BrMgNZn (space group R3m, no. 160), P = 0.5 GPa by PBE+D3(BJ) → average volume per atom 15 Å3/atom
ordered Hf0.25Zr0.75S2 (space group R-3m, no. 166), P = 7.5 GPa by PET-OMat-S (machine-learned potential) → average volume per atom 19 Å3/atom
Cd2SSe (space group R-3m) by TPSS → average volume per atom 22 Å3/atom
Al3Ta (space group I4/mmm, no. 139) by optB86b-vdW → average volume per atom 16 Å3/atom
Br4Cd3F2 (space group I4/mmm, no. 139), P = 1.5 GPa by PET-OMat-S (machine-learned potential) → average volume per atom 30 Å3/atom
S2SeZn3 (space group P2/m, no. 10) by DFT (LDA) → average volume per atom 17 Å3/atom
tetragonal ClLaO (space group P4/nmm, no. 129) by DFT (PBE) → average volume per atom 20 Å3/atom [experimental value: volume = 19.46 Å³/atom (diffraction)]
Ba2CuTe3 (space group P-6) by DFT (PBE) → average volume per atom 48 Å3/atom
N5Nb2Ti2Zr (space group R3m, no. 160) by DFT (r2SCAN) → average volume per atom 11 Å3/atom
CdZrCSe (space group P3m1) by DFT (r2SCAN) → average volume per atom 23 Å3/atom
Ti2SiN (space group R-3m), +2.25% biaxial strain in the (11-20) plane by PET-OMat-S (machine-learned potential) → average volume per atom 13 Å3/atom
AlB2N2P (space group Amm2) by r2SCAN+rVV10 → average volume per atom 13 Å3/atom
Cd2ISb (space group R-3m, no. 166) by DFT (PBE) → average volume per atom 31 Å3/atom
Cd3PbSe4 (space group Pm-3m) by PET-OMat-S (machine-learned potential) → average volume per atom 25 Å3/atom
C2TaTi (space group R3m, no. 160) by DFT (PBE) → average volume per atom 14 Å3/atom
ordered BiGa0.5In0.5S3 (space group P-6m2, no. 187), +1.5% [0001] uniaxial strain by DFT (PBEsol) → average volume per atom 24 Å3/atom
ferroelectric LiTaO3 (space group R3c) by MACE-MPA-0 (machine-learned potential) → average volume per atom 11 Å3/atom [experimental value: volume = 10.56 Å³/atom (diffraction)]
CNbTa (space group R3m, no. 160) by DFT (PBEsol) → average volume per atom 14 Å3/atom
Ba2CuHgO4 (space group P4/mmm, no. 123) by DFT (PBEsol) → average volume per atom 18 Å3/atom
Co3NiSi4 (space group R3, no. 146), under biaxial strain of -1.5% in the (0001) plane by WC → average volume per atom 11 Å3/atom
ordered Sn0.2Ge0.8S0.2Te0.8 (space group R3m, no. 160), +1.5% [11-20] uniaxial strain by rev-vdW-DF2 → average volume per atom 27 Å3/atom
CGe (space group P63/mmc, no. 194) by GFN1-xTB (tight binding) (remark: doubtful: it relaxed to a cell whose proportions differ from the given one's by over 8%) → average volume per atom 21 Å3/atom
SiGe (space group I-4m2) by DFT (PBE) → average volume per atom 17 Å3/atom
C7Ge (space group P-43m, no. 215) by PET-OMat-S (machine-learned potential) → average volume per atom 7 Å3/atom
In2ScAlN4 (space group Pm), +1% biaxial strain in the (100) plane by PET-OMAD-S (machine-learned potential) → average volume per atom 14 Å3/atom
Ge2Ni2O5 (space group P-3m1, no. 164) by vdW-DF → average volume per atom 13 Å3/atom
SrMgAgN (space group F-43m) by DFT (PBE) → average volume per atom 20 Å3/atom
Co3NiSi8 (space group R-3m, no. 166), -1% [1-100] uniaxial strain by DFT (LDA) → average volume per atom 12 Å3/atom
KS2Sn (space group R-3m, no. 166) by DFT (PBEsol) → average volume per atom 25 Å3/atom [experimental value: volume = 24.89 Å³/atom (diffraction)]
As4F4Ge3Zn3 (space group Imm2, no. 44) by DFT (PBE) → average volume per atom 21 Å3/atom
Al2NP (space group R3m, no. 160), under biaxial strain of -1.2% in the (0001) plane by DFT (PBEsol) → average volume per atom 15 Å3/atom
LaNbO6Sr2 (space group P4/mmm, no. 123) by DFT (PBE) → average volume per atom 16 Å3/atom